DFT results

According to DFT-r2SCAN, CaPtO3 (Cmcm) has a lattice constant a of 3.141 Å, a lattice constant b of 9.886 Å and a lattice constant c of 7.353 Å. In the lab, CaPtO3 (Cmcm) shows a = 3.126, b = 9.92, c = 7.351 Å (diffraction, on the paper's own axes).

At the DFT-PBE level, tetragonal Re₂Al (I4/mmm, no. 139) shows a lattice constant a of 2.998 Å and a lattice constant c of 9.654 Å. As measured, Re2Al (I4/mmm) has a = 2.98, c = 9.58 Å (powder).

According to DFT-PBEsol, vacancy-ordered double perovskite cesium hexaiodotellurate has a lattice constant a of 11.601 Å. In the lab, it shows a = 11.709 Å (300 K, time-of-flight neutron powder diffraction).

At the B3LYP level, LaB4 (P4/mbm) shows a lattice constant a of 7.341 Å and a lattice constant c of 4.212 Å. In experiments on it, a = 7.324, c = 4.181 Å.